Simulation summary

Formula	Symmetry	System	Theory	Remark	Result	lab value
TiNbGe2	Cmmm, no. 65	ε_biax = -1.5% in the (001) plane	DFT-r2SCAN	-	lattice constant a 3.593 Å; lattice constant b 4.673 Å; lattice constant c 7.692 Å; density 7.355 g/cm³; mean distance to the nearest neighbour 2.613 Å; shortest distance from Ge to its first shell of neighbours 2.594 Å	-
Na2Se	P6_3/mmc, no. 194	at a pressure of 0.5 GPa	DFT-PBE	-	elastic constant C33 30.81 GPa; elastic constant C44 15.62 GPa; Poisson's ratio (Hill average) 0.368	-
AuCu3Sn4	Pmma, no. 51	-	DFT-r2SCAN	-	longest distance from Au to its first shell of neighbours 2.933 Å	-
Na2MnNiO3	P2_12_12_1, no. 19	-	PBE+U	-	formation energy -1.54 eV per atom	-
wurtzite BAs	P6_3mc, no. 186	ε_biax = +2% in the (0001) plane	GFN1-xTB (tight binding)	-	volume 13.5 Å³ per atom	unstrained BAs (F-43m): volume 13.63 Å³/atom (diffraction)
In2AlAsSb2	C2/m, no. 12	-	PET-MAD-S 1.6 (machine-learned potential)	-	formation energy -0.01 eV per atom	-
SrBi2SnO6	R32	-	MACE-MPA-0 (machine-learned potential)	-	formation energy -1.65 eV per atom	-
L12-ordered Au3Cu	-	-	WC+SOC	-	calculated band gap 0.00 eV	band gap 0 eV (ordered L1_2, metallic, no gap)
AuCu4In3	P-6m2, no. 187	-	DFT-PBEsol	-	density of states within about 0.2 eV of the Fermi level 0.323 states/eV per atom	-
InGa2AlSe6	R3, no. 146	-	PET-MAD-S 1.6 (machine-learned potential)	-	volume 22.3 Å³ per atom	-
cubic Rb2SnBr6	-	-	DFT-PBE	-	calculated smallest direct gap 1.042 eV	-
TaReB	Fmmm, no. 69	-	WC	-	volume 12.4 Å³ per atom	-
GeBiGa3Te7	P3m1	-	rVV10	-	volume 30.0 Å³ per atom	-
TaWAs2	Pmm2, no. 25	-1.5% axial strain in the [001] direction	PET-OMAD-S (machine-learned potential)	-	volume 16.3 Å³ per atom	-
MgSiAs2	P3m1, no. 156	-	PET-OMAD-S (machine-learned potential)	-	formation energy -0.12 eV per atom	-
ordered Hf0.25Ti0.75Si	Pm, no. 6	Pm atomic arrangement with 40% mixed pairs	r2SCAN+rVV10	doubtful: it includes the strain energy of another functional's geometry	energy relative to the Pm order with 30% unlike pairs 3.869 meV/atom	-